Task: estimate the N12-SX result for the (11-20) face of rhombohedral Mg$_{4}$ZnSe$_{5}$ in R3m, no. 160 (4.1 Å film) (remark: doubtful: it includes the strain energy of another functional's geometry).
Answer: specific surface energy 0.36 J/m2

Q: What does r2SCAN give for monoclinic Ba$_{2}$Cu$_{3}$VS$_{6}$ in C2/c, no. 15?
A: The unit-cell edge length a is 15.15 Å, the unit cell dimension b is 8.958 Å, the length of lattice vector c is 10.64 Å and the β (conventional cell) is 133.1 degrees.

Q: What does r2SCAN give for a neutral In vacancy (site 2 of 5) in In7GaP6Sb2 in Cm (32-atom cell)?
A: The mean radial displacement of the defect's first coordination shell (positive outward) is -0.662 Å and the largest displacement of a host atom is 2.393 Å.

Task: estimate the PET-MAD-S 1.6 (machine-learned potential) result for a Na-on-Pb substitution (next to 1 S and 5 Te) in triclinic Pb$_{6}$STe$_{5}$ in P-1, no. 2 (1 in 12).
Answer: substitutional energy -1.21 eV

Q: What does PBEsol give for monoclinic HfTi$_{3}$Ni$_{4}$Ga$_{2}$Bi$_{2}$ in C2, no. 5?
A: The reciprocal of the direction-averaged inverse hole effective mass is 0.904 m₀ and the alloy formation enthalpy from the I-42d parent compounds Hf$_{2}$Ni$_{2}$GaBi and Ti$_{2}$Ni$_{2}$GaBi is 7.145 meV/atom.

Q: What does rev-vdW-DF2 give for the neutral Mg vacancy in monoclinic MgAgF$_{4}$ in P2$_{1}$/c, no. 14 (24-atom cell, from the pure elements) (remark: doubtful: it includes the strain energy of another functional's geometry)?
A: The ΔE$_{f}$ is 10.28 eV.

Q: What does r2SCAN give for neutral interstitial Cu in trigonal RbLiTeCl$_{6}$ in P312, no. 149 (27-atom cell) (remark: doubtful: the cell, or its vacuum, may be too small for this result)?
A: The largest displacement of a host atom is 0.871 Å.

Task: estimate the AM05 result for the neutral Na vacancy in triclinic NaPSe$_{3}$ in P-1, no. 2 (30-atom cell, from the pure elements) (remark: doubtful: it includes the strain energy of another functional's geometry).
Answer: ΔE$_{f}$ 2.76 eV

Task: estimate the MS-PBEl result for a N-on-O substitution (next to 2 Cd, 1 Ga and 1 In) in monoclinic CdInGaO$_{4}$ in Cm, no. 8 (1 in 16).
Answer: net spin magnetisation per cell 1 μB and largest single-site spin moment (m$_{max}$) 0.514 μB

Task: estimate the SOGGA result for the (100) surface of CaRh2GaSi in P4/nmm (4.1 Å film) (remark: doubtful: it includes the strain energy of another functional's geometry).
Answer: specific surface energy 1.56 J/m2

Task: estimate the HISS result for the (001) face of monoclinic NaVF$_{4}$ in P2$_{1}$/c, no. 14 (3.7 Å film).
Answer: calculated electronic band gap 5.54 eV

Task: estimate the PBEsol result for the (110) surface of Cu2CdSiS2Te2 in Fmm2 (8.6 Å film).
Answer: electron affinity (EA) 4.88 eV

Q: What does SevenNet-0 (machine-learned potential) give for KIO3 in Pmn21?
A: The volume is 18.7 Å³ per atom.
In the lab, KIO3 (P1) shows a volume of 17.76 Å³/atom (diffraction).

Task: estimate the r2SCAN result for Zn substituting for Ge in V5B2Ge in Fmmm (1 in 4).
Answer: unit-cell edge length a 8.186 Å, unit cell dimension b 8.187 Å, length of lattice vector c 10.83 Å, average distance from the impurity site to the 10 nearest atoms 2.536 Å and volume change per atom 0.163 %

Task: estimate the r2SCAN result for the (100) face of monoclinic RbZnInAs$_{2}$ in C2/m, no. 12 (13.5 Å film).
Answer: VBM depth below vacuum 3.82 eV

Q: What does PBEsol give for monoclinic ZnCdHg$_{3}$STe$_{4}$ in Cm, no. 8?
A: The volume is 31.2 Å³ per atom.

Task: estimate the vdW-DF-cx result for the (10-10) face of trigonal Mn$_{2}$Ga$_{2}$Si in P-3m1, no. 164 (10.4 Å film).
Answer: E$_{vac}$ − E$_{F}$ 4.17 eV

Q: What does r2SCAN give for P substituting for C (next to 2 Nb, 2 Ta and 2 Ti) in Ti2TaNbC4 in I4/mmm (1 in 16)?
A: The unit-cell edge length a is 4.469 Å, the length of lattice vector c is 8.841 Å, the average distance from the impurity site to the 6 nearest atoms is 2.368 Å and the volume change per atom is 3.193 %.

Task: estimate the r2SCAN+SOC result for the (010) face of orthorhombic VPd$_{6}$Cu$_{5}$ in Cmmm, no. 65 (5.8 Å film) (remark: doubtful: it includes the strain energy of another functional's geometry).
Answer: specific surface energy 1.65 J/m2

Q: What does PET-MAD-S 1.6 (machine-learned potential) give for the neutral Mo vacancy (site 1 of 5) in tetragonal TaWMo$_{14}$ in P4/mmm, no. 123 (32-atom cell, from the pure elements)?
A: The ΔE$_{f}$ is 3.14 eV.

Q: What does PBEsol give for a vanadium-on-S substitution in hexagonal CaSO$_{4}$ in P6$_{4}$22, no. 181 (1 in 6)?
A: The net spin magnetisation per cell is 0.999 μB and the largest single-site spin moment (m$_{max}$) is 0.157 μB.

Task: estimate the PET-OMAD-S (machine-learned potential) result for tetragonal MgTaIr$_{2}$ in P4/mmm, no. 123.
Answer: volume 15.4 Å³ per atom

Q: What does HSE06 give for lithium niobate-type MgTiO$_{3}$?
A: The formation energy from the elements is -3.08 eV per atom.
In experiments on MgTiO3 (R-3), the formation enthalpy is -1570 kJ/mol (298 K, Kubaschewski's thermochemical tables).

Q: What does HSE06 give for monoclinic TaNb$_{10}$ in C2/m, no. 12 (remark: doubtful: it includes the strain energy of another functional's geometry)?
A: The formation energy from the elements is 0.00 eV per atom.